Computed values

Task: estimate the r²SCAN with independent particles and HSE06's gap, at 589 nm result for wurtzite BAs in P63mc (gap: HSE06, wavelength: 589, thickness: 500).
Answer: refractive index at 589 nm (for photon energies below the direct gap) 3.07 and optical birefringence at λ = 589 nm (provided ħω is below the direct bandgap) 0.109

Q: What does HSE06, with the vacuum from r²SCAN+rVV10 give for the (112) face of Be2TeSe in P-4m2, #115?
A: The HSE06 ionisation potential (IP) is 5.77 eV and the EA (HSE06, most stable surface) is 3.28 eV.

Q: What does GGA-PBEsol give for PaTe3 in P21/m?
A: The energy to promote an f electron to empty band states (Hubbard-I limit) is 1.5 eV.

Task: estimate the r²SCAN result for CaLaNi4 in R-3m, #166.
Answer: mean atomic volume 16 Å^3/atom

Task: estimate the r²SCAN with independent particles and HSE06's gap, at long wavelengths result for Ba5Nb2O10 in C2, #5 (gap: HSE06, wavelength: 589, thickness: 500).
Answer: independent-particle refractive index in the long-wavelength limit 2.06 and zero-frequency birefringence at the independent-particle level 0.008

Q: What does r²SCAN give for CaBeF4 in I4_1/amd, #141?
A: The net magnetization is 0.0 μB per atom.

Task: estimate the PET-MAD, on a structure that it relaxed and DFT didn't result for the (0001) face of Rh2Cu in P-3m1, #164.
Answer: C adsorption energy from a machine-learned potential (structure relaxed with the same potential) 3.65 eV, E_ads(CH3) from MLIP relaxation 0.52 eV and ΔE_ads(C) − ΔE_ads(CH3) (MLIP energies, MLIP-relaxed geometry) 3.13 eV

Q: What does r²SCAN+rVV10 give for the (001) face of bismoclite (BiOCl)?
A: The IE (semilocal DFT) is 7.78 eV and the electron affinity χ from a semilocal functional is 4.80 eV.

Q: What does GW (G0W0@r²SCAN) give for PbHfO3 in R3c, #161 (start: r²SCAN)?
A: The calculated band gap is 4.5 eV.
In the lab, PbHfO3 (perovskite, Pbam) shows a band gap of 3.4 eV (optical measurement).

Task: estimate the DFT code (PBEsol) result for MoS2: monolayer MoS2 with 1 C added and 2 S removed, structure e6fe27.
Answer: ΔE vs. initial structure 0.09 eV

Q: What does VASP (PBEsol) give for ZnTe doped to 10^17.5 cm⁻³ with copper and grown at 320 °C with the anion chemical potential a fraction 0.3 of the way from the anion-poor to the anion-rich limit (remark: an upper limit)?
A: The base-10 logarithm of the compensating charge per cubic centimeter is 12.

Task: estimate the a learned potential, harmonic, on a structure that the potential relaxed and DFT didn't result for Ca2SiO4 in P2_1/c, #14.
Answer: MLIP-predicted lowest ω_opt(Γ) (< 0 if imaginary) 12 cm^-1, maximum phonon frequency at Γ from a machine-learned interatomic potential (no NAC) 1073 cm^-1, MLIP-predicted frequency of the softest cell-doubling mode (negative for an unstable mode) 32 cm^-1, imaginary soft-mode frequency from an ML potential (most negative value, 0 if none) 0 cm^-1, MLIP maximum phonon frequency 1090 cm^-1 and average phonon frequency from a machine-learning interatomic potential 413 cm^-1